DFT results

Calculations on AlAs₃GaIn (Imm2, no. 44) with DFT-PBE yield a cell volume per atom of 25.5 A^3/atom.
With rSCAN, we obtain for diamond-cubic germanium a cell volume per atom of 23.0 A^3/atom. In experiments on it, the volume is 22.64 Å³/atom (298 K, diffraction).
Calculations on NbO₈Ru₂V (Immm, no. 71) with DFT-PBEsol yield a cell volume per atom of 10.5 A^3/atom.
Calculations on Hf2TiN3 (I4/mmm) with DFT-PBE yield a cell volume per atom of 11.1 A^3/atom.
With DFT-PBE, we obtain for Cd₂Hg₂SeTe₃ (R3m, no. 160) a cell volume per atom of 34.9 A^3/atom.
Calculations on ordered W₀.₅Mo₀.₅S₂ (Pmmn, no. 59) with PBE+D3(BJ) yield a cell volume per atom of 17.3 A^3/atom.
With MACE-MPA-0 (machine-learned potential), we obtain for Ge₂NiTi (Pmn2₁, no. 31) a cell volume per atom of 14.8 A^3/atom.
Calculations on stishovite (SiO2) (P42/mnm) with DFT-PBEsol yield a cell volume per atom of 7.9 A^3/atom. Measurements on SiO2 (P42/mnm) find a volume of 7.75 Å³/atom (diffraction).
Calculations on NiRuSi₂ (Pmn2₁, no. 31) with DFT-PBE yield a cell volume per atom of 13.0 A^3/atom.
With DFT-PBE, we obtain for NiCu2 (Immm) a cell volume per atom of 11.5 A^3/atom.
With SevenNet-0 (machine-learned potential), we obtain for CdMg₄Se₆Zn (P3m1, no. 156) a cell volume per atom of 26.9 A^3/atom.
With DFT-PBE, we obtain for CoSi2 (P-3m1) a cell volume per atom of 12.4 A^3/atom. Measurements on CoSi2 (Fm-3m) find a volume of 12.87 Å³/atom (diffraction).
With PET-OMAD-S (machine-learned potential), we obtain for CMo₂N₂Nb (P3m1, no. 156) a cell volume per atom of 10.3 A^3/atom.
With CHGNet 0.3.0+D3(BJ) (machine-learned potential), we obtain for platinum disulfide (P-3m1, no. 164) a cell volume per atom of 17.3 A^3/atom. As measured, it has a volume of 18.26 Å³/atom (diffraction).
With DFT-PBE, we obtain for SnTiO4 (Pmn21) a cell volume per atom of 11.6 A^3/atom.
Calculations on InN₃Sc₂ (C2/m, no. 12) with DFT-PBE yield a cell volume per atom of 12.1 A^3/atom.
With PET-OMat-S (machine-learned potential), we obtain for LaTaO4 (P2/c) a cell volume per atom of 14.1 A^3/atom. Experimentally, LaTaO4 (Cmc21) has a volume of 13.70 Å³/atom (diffraction).
Calculations on ZnTe (F-43m) with PET-OMAD-S (machine-learned potential) yield a cell volume per atom of 28.0 A^3/atom. When ZnTe (F-43m) is measured, the volume is 28.22 Å³/atom (diffraction).
Calculations on Mo₃S₄Se₂ (P1, no. 1) with PBE+D3(BJ) yield a cell volume per atom of 18.1 A^3/atom.
With DFT-PBEsol, we obtain for 2H-BaMnO3 (P63/mmc) a cell volume per atom of 13.4 A^3/atom. As measured, it has a volume of 13.54 Å³/atom (diffraction).
Calculations on cubic strontium stannate with PBE+D3(BJ) yield a cell volume per atom of 13.9 A^3/atom. In the lab, SrSnO3 (Pnma) shows a volume of 13.07 Å³/atom (diffraction).
With EAM (force field), we obtain for W6Ta (P-1) a cell volume per atom of 16.1 A^3/atom.
Calculations on GeN₈Si₂Zr₃ (Pm, no. 6) with MACE-MPA-0+D3(BJ) (machine-learned potential) yield a cell volume per atom of 13.7 A^3/atom.
With MACE-MPA-0 (machine-learned potential), we obtain for Sc2Zn2InGaO8 (Cm) a cell volume per atom of 12.6 A^3/atom.
With DFT (r2SCAN), we obtain for α-cadmium diphosphide a cell volume per atom of 23.3 A^3/atom. In the lab, CdP2 (Pna21) shows a volume of 23.07 Å³/atom (diffraction).
With PET-OMat-S (machine-learned potential), we obtain for GeSi₃Ti₂V₂ (Fmm2, no. 42) a cell volume per atom of 14.4 A^3/atom.
With DFT-PBEsol, we obtain for C₂SiZr (P6₃mc, no. 186) a cell volume per atom of 13.2 A^3/atom.
Calculations on CoFePt (Imm2, no. 44) with SevenNet-0 (machine-learned potential) yield a cell volume per atom of 12.9 A^3/atom.
With PET-OMat-S (machine-learned potential), we obtain for L10 CoNi a cell volume per atom of 10.8 A^3/atom.
Calculations on sphalerite-type cadmium telluride with Stillinger-Weber (force field) yield a cell volume per atom of 34.4 A^3/atom. When it is measured, the volume is 34.01 Å³/atom (diffraction).
With DFT (r2SCAN), we obtain for Ni₂Si₂Y (I4/mmm, no. 139) a cell volume per atom of 14.8 A^3/atom. When it is measured, the volume is 14.97 Å³/atom (diffraction).
Calculations on Ge₂Ni₂Pd₃SiV (Pm, no. 6) with SevenNet-l3i5 (machine-learned potential) yield a cell volume per atom of 13.9 A^3/atom.